{"formula": "pyrite-type OsS2", "sg": "Pa-3", "xc": "DFT (PBEsol)", "volume [Å³/atom]": 14.7, "experiment": "volume 14.79 Å³/atom (diffraction)"}
{"formula": "tetragonal rutile SnO2", "case": "neutral V_O center, 24-atom supercell, Sn-rich conditions", "xc": "PBE+D3", "remark": "doubtful: it includes the strain energy of another functional's geometry", "ΔE_f [eV]": 1.42}
{"formula": "Ti3Pt2NiGe3", "sg": "I-4m2", "xc": "MACE-MPA-0 (machine-learned potential)", "ΔH_f [eV per atom]": -0.77}
{"formula": "Mo2S3Se", "sg": "P21/m", "case": "two-dimensional crystal, layer number N = 1", "xc": "DFT (LDA)", "remark": "doubtful", "electron affinity χ [eV]": 4.62}
{"formula": "Sr2MgB2O6", "sg": "C2/m", "case": "(100) surface, 12.0 Å film", "xc": "DFT (PBE)", "surface energy σ [J/m2]": 0.86}
{"formula": "hcp Ru", "sg": "P63/mmc", "case": "(11-20) surface, 5.4 Å film", "xc": "SevenNet-l3i5 (machine-learned potential)", "surface energy σ [J/m2]": 3.56}
{"formula": "MnAl2O4 spinel", "sg": "Fd-3m", "xc": "r²SCAN0", "calculated largest energy gap near the Fermi level [eV]": 5.896, "calculated energy of the lowest unoccupied state relative to the highest occupied state [eV]": 5.896, "maximum local spin moment [Bohr magnetons]": 4.050, "experiment": "ordered moment 3.58 μB (spinel, for Mn, 4.2 K, tetrahedral site, inversion 0.042, not corrected for inversion, neutron diffraction)"}
{"formula": "TaGe2", "sg": "P6222", "case": "(0001) surface, 4.5 Å film", "xc": "DFT (PBEsol)", "D(E) averaged from about 0.2 eV below to about 0.2 eV above E_F [states/eV per atom]": 0.557}
{"formula": "FeCoB2", "case": "(010) film, about 8 Å thick (on the ordered crystal's own axes), with Ni for the outermost Fe", "xc": "DFT (PBEsol)", "net magnetic moment μ [μB per atom]": 0.12}
{"formula": "Ta2NbN3", "sg": "P-62c", "xc": "DFT (PBEsol)", "a-axis length [angstrom]": 5.184, "c [angstrom]": 5.792, "crystallographic density D_x [g/cm^3]": 12.24, "average nearest-neighbor distance [angstrom]": 2.073, "shortest nearest-neighbor distance [angstrom]": 2.031}
{"formula": "1T-TiSe2", "sg": "P-3m1", "case": "sheet, 1 layer", "xc": "PBE+D2", "ΔH_f [eV per atom]": -1.06}
{"formula": "Fe2CoNiB4", "sg": "Pm", "case": "neutral Fe_Ni center, 32-atom cell, chemical potentials of the pure elements", "xc": "DFT (r2SCAN)", "remark": "doubtful: it includes the strain energy of another functional's geometry", "ΔE_f [eV]": 0.20}
{"formula": "ferroelectric LiNbO3", "sg": "R3c", "case": "(11-20)-oriented surface, 10.3 Å thick film", "xc": "HSE06@PBE", "VBM depth below vacuum [eV]": 8.13}
{"formula": "PdNiSi2", "sg": "P4mm", "xc": "PET-OMat-S (machine-learned potential)", "volume [Å³/atom]": 13.0}
{"formula": "GeCrTe3", "case": "Al_Cr center in a sheet, 16.7% Al doping", "xc": "DFT (PBEsol)", "distance between the outermost atomic planes [angstrom]": 3.475, "average distance from the dopant site to its 6 nearest neighbors [angstrom]": 2.799, "ΔA_atom/A_atom [%]": 0.660}
{"formula": "Ge5SiP6", "sg": "Cm", "case": "sheet, 1 layer", "xc": "PBE+D3(BJ)", "cleavage energy E_cl [J/m2]": 0.47}
{"formula": "Al2PAs", "sg": "R3m", "case": "(11-20)-oriented surface, 9.9 Å thick film", "xc": "revTPSS", "remark": "doubtful: it includes the strain energy of another functional's geometry", "surface energy σ [J/m2]": 0.82}
{"formula": "Co3PdSi4", "sg": "R3", "xc": "r²SCAN+rVV10", "D(E) averaged from about 0.4 eV below to about 0.4 eV above E_F [states/eV per atom]": 0.338}
{"formula": "LuOF", "sg": "R-3m", "xc": "DFT (LDA)", "ΔH_f [eV per atom]": -4.12}
{"formula": "Ge3C", "sg": "P3m1", "case": "(11-20)-oriented surface, 7.2 Å thick film", "xc": "PET-OMat-S (machine-learned potential)", "surface energy σ [J/m2]": 0.33}
{"formula": "CdCl2", "sg": "R-3m", "case": "two-dimensional crystal, layer count 3", "xc": "r²SCAN+D4", "VBM depth below vacuum [eV]": 8.33}
{"formula": "Al4PAs3", "sg": "Cm", "xc": "HSE06@PBE", "calculated band-gap energy [eV]": 2.12}
{"formula": "Nb4CN2", "sg": "I-4m2", "case": "(100)-oriented surface, 10.9 Å thick film", "xc": "DFT (PBEsol)", "D(E) averaged from about 0.2 eV below to about 0.2 eV above E_F [states/eV per atom]": 0.470}
{"formula": "SbGaSe2Te", "sg": "R3m", "case": "two-dimensional crystal, layer count 2", "xc": "PBE+D3(BJ)", "average nearest-neighbor distance [angstrom]": 2.763, "distance between the outermost atomic planes [angstrom]": 16.09, "mean interlayer distance [angstrom]": 9.467}
{"formula": "PdAu", "case": "(110) film, about 10 Å thick ({100} on the underlying cubic axes)", "xc": "r²SCAN+SOC", "remark": "doubtful", "D(E) averaged from about 0.2 eV below to about 0.2 eV above E_F [states/eV per atom]": 0.773}
{"formula": "Sn3SiGe2O12", "sg": "P2", "xc": "MACE-MPA-0 (machine-learned potential)", "speed of sound (shear waves, polycrystal) [km s⁻¹]": 1.873, "Debye temperature from elastic constants [K]": 243.4}
{"formula": "MgHgZn2S4", "sg": "P3m1", "case": "(11-20) surface, 9.8 Å film", "xc": "revPBE", "electron affinity χ [eV]": 3.90}
{"formula": "Nb2W3Mo2", "sg": "C2/m", "case": "(100)-oriented surface, 4.9 Å thick film", "xc": "DFT (LDA)", "average nearest-neighbor distance [angstrom]": 2.610, "slab thickness between the outermost nuclei [angstrom]": 3.976, "shortest nearest-neighbor distance [angstrom]": 2.586}
{"formula": "2H-Au", "case": "(0001)-oriented surface, 7.3 Å thick film", "xc": "DFT (PBEsol)", "surface energy σ [J/m2]": 0.94, "experiment": "Au (Fm-3m): mean surface energy 1.35 J/m²"}
{"formula": "2H-CaGe2", "case": "(10-10)-oriented surface, 6.9 Å thick film", "xc": "DFT (PBEsol)", "surface energy σ [J/m2]": 0.91}
{"formula": "Ti9Se2", "sg": "Pbam", "case": "(010)-oriented surface, 7.7 Å thick film", "xc": "DFT (LDA)", "D(E) averaged from about 0.2 eV below to about 0.2 eV above E_F [states/eV per atom]": 1.508}
{"formula": "Li2AuP", "sg": "P63/mmc", "case": "(0001)-oriented surface, 7.8 Å thick film", "xc": "DFT (PBE)", "surface energy σ [J/m2]": 0.39}